OsSi4As4 [No. 1] by PET-OMAD-S (machine-learned potential) → frequency of the lowest Γ-point optical mode (negative values denote imaginary frequencies) 131.2 cm^-1
PbMg4SeTe4 [I4/mmm] by r²SCAN → formation energy -0.9 eV atom⁻¹
HgCd4SeTe4 [R3m], +0.75% biaxial strain in the (0001) plane by Stillinger-Weber (force field) (remark: without LO-TO splitting) → highest-frequency Γ mode without LO–TO splitting 232 cm^-1
La2RuSe [No. 123] by GGA-PBEsol (remark: doubtful) → average v_F 3.819 10⁵ m/s
CsCo2P2 [No. 139] by BLYP (remark: without LO-TO splitting) → highest-frequency Γ mode without LO–TO splitting 353 cm^-1
CaOBr [C2/m] by PET-MAD-S 1.6 (machine-learned potential) → Hill shear modulus 13.08 GPa, Hill-averaged Young's modulus 32.73 GPa, VRH Poisson's ratio 0.251, longitudinal wave speed c_L in a polycrystal 3.441 km/s, v_t (polycrystal) 1.984 km/s, θ_D from elastic constants 231.8 K
Cd3S2Te [No. 36] by r²SCAN → ε_s 10
Nowotny–Juza lithium zinc arsenide by AM05 (remark: without LO-TO splitting) → highest-frequency Γ mode without LO–TO splitting 350 cm^-1
BeZn3SeTeS2 [No. 25] by HSE → bulk modulus B 66 GPa
VWSe2Te2 [No. 156], in the TaWSe2Te2 lattice by r²SCAN+rVV10 → total magnetic moment per atom 0.2 μ_B/atom
SrPd [Cmcm] by r²SCAN+D3(BJ) → cell volume per atom 26 Å³ per atom
ZrTe2S6 [No. 12] by vdW-DF2 → cell volume per atom 27 Å³ per atom
Cu2HgSnS4 [I-42m], -0.75% biaxial strain in the (001) plane by r²SCAN (remark: without LO-TO splitting) → highest-frequency Γ mode without LO–TO splitting 346 cm^-1
Co2TaSi2 [No. 139] by GGA-PBEsol → formation energy -0.6 eV atom⁻¹
B6P2AsSb3 [No. 156], -1.6% (10-10) biaxial strain by DFT-LDA → energy difference ΔE with respect to the unstrained lattice 8.048 meV per atom, mean biaxial stress (tension positive) -5.617 GPa
ordered Al0.4Ga0.6N [No. 44] by GGA-PBEsol → bulk modulus B 194 GPa
V3Rh2Pt [No. 123] by GGA-PBEsol → frequency of the lowest Γ-point optical mode (negative values denote imaginary frequencies) 83.17 cm^-1
L12 Ni3Sn [Pm-3m] by DFT-LDA → cell volume per atom 12 Å³ per atom [measured: volume 13.03 Å³/atom (diffraction)]
Sn2AlTaO6 [No. 148], in the Pb2AlTaO6 lattice by HSE (remark: doubtful) → theoretical E_g^dir 2.812 eV
scandium orthotantalate (ScTaO4) [No. 109] by SevenNet-0 (machine-learned potential) (remark: without LO-TO splitting) → highest-frequency Γ mode without LO–TO splitting 786 cm^-1
K2Li2ThO4 [C2/m] by HLE16 → theoretical E_g^dir 3.887 eV
Mg2ZnSn3O6 [No. 42] by GW (G0W0@r²SCAN) → theoretical energy band gap 3.0 eV
SrLi2S2 [No. 164] by r²SCAN+rVV10 → cell volume per atom 20 Å³ per atom
In3GaS4 [Cmcm] by r²SCAN → cell volume per atom 26 Å³ per atom
Pb2SnS2Te [No. 164] by GGA-PBEsol → Hill shear modulus 30.72 GPa, Hill-averaged Young's modulus 77.33 GPa, c11 92.75 GPa, c12 27.44 GPa, c13 41.30 GPa, c33 75.26 GPa
CuAl5 [C2/m] by r²SCAN → θ_D from elastic constants 471.1 K
CaPt2B2C [No. 139], in the SrPt2B2C lattice by GGA-PBEsol → density of states within about 0.2 eV of the Fermi energy 0.140 states/eV per atom, Drude plasma energy ħω_p averaged over directions 3.419 eV, intraband plasma energy for polarisation parallel to the basal plane 3.375 eV, ħω_p,c 3.507 eV, ⟨ρλ⟩ (orientational average) 29.08 10⁻¹⁶ Ω m², in-plane ρ_0 × λ (⊥ c) 30.16 10⁻¹⁶ Ω m²
InBSb2 [No. 25] by GGA-PBEsol (remark: doubtful) → average v_F 9.024 10⁵ m/s
Y2BiSbS6 [No. 6] by r²SCAN → ρ_calc 4.887 g/cm³, ⟨d_NN⟩ 2.651 Å, cell parameter a 7.549 Å, b 4.061 Å, c 7.783 Å, conventional unit cell angle β 93.34 deg
YPdZnSi2 [No. 119] by r²SCAN → phonon resistivity ρ_ph perpendicular to c at room temperature 12.02 uOhm cm, phonon-limited resistivity along the c axis at room temperature 13.41 uOhm cm, e-ph coupling constant 0.209, electronic mean free path ℓ at room temperature 17.00 nm
Zn2SiO4 [Fd-3m] by r²SCAN+D3(BJ)-ATM → cell volume per atom 10 Å³ per atom [measured: Zn2SiO4 (R-3): volume 12.52 Å³/atom (diffraction)]
MnGa [Cmcm] by HSE → density of states within about 0.2 eV of the Fermi energy 0.467 states/eV per atom, spin polarisation of the electronic states near the Fermi level -39.95 %, largest single-site spin moment (m_max) 4.076 μB